Computed values

h-BN, under biaxial strain of -2.4% in the (0001) plane by LDA → average volume per atom 8.2 Å3/atom [experimental value: unstrained BN (P63/mmc): volume 9.04 Å³/atom (diffraction)]
IrPtAl2 [Fm-3m] by MS1 → average volume per atom 13.8 Å3/atom
Zr4Ta4AgAu3 [I4mm] by MACE-MPA-0 (machine-learned potential) → average volume per atom 19.4 Å3/atom
Mg3AuGa3Ge2 [P-62m] by MACE-MPA-0 (machine-learned potential) → average volume per atom 18.9 Å3/atom
Be3MgSeTe3 [R3m], -0.8% uniaxial deformation along [0001] by PET-OMat-S (machine-learned potential) → average volume per atom 23.8 Å3/atom
Nowotny–Juza LiZnAs by PET-OMat-S+D3(BJ) (machine-learned potential) → average volume per atom 16.7 Å3/atom
Sc8In [I4/mmm] by r²SCAN → average volume per atom 24.3 Å3/atom
Al4NPAs2 [P-42m], under biaxial strain of +2% in the (001) plane by PET-MAD-S 1.6 (machine-learned potential) → average volume per atom 18.8 Å3/atom
ordered WGe0.5Si1.5 [Amm2] by MS-PBEl → average volume per atom 13.8 Å3/atom
Cd2ZnS3 [P63mc] by LDA → average volume per atom 22.4 Å3/atom
AlBP2 [R3m] by LDA → average volume per atom 15.5 Å3/atom
K3MoO3F3 [R3] by LDA → average volume per atom 15.5 Å3/atom
Hf2In2N [R-3m], at a pressure of 8 GPa by r²SCAN → average volume per atom 17.6 Å3/atom
Ru3Pt2Ni [P4/mmm], under biaxial strain of +1.5% in the (100) plane by optB86b-vdW → average volume per atom 13.9 Å3/atom
Fr2MnI2Cl4 [I4/mmm] by HSE (remark: doubtful: the cells may differ in a second way, such as a distortion that only some of them made, so their differences needn't come from the stated change) → average volume per atom 37.1 Å3/atom
Mg2HfTiN4 [P2/m] by HSE → average volume per atom 10.4 Å3/atom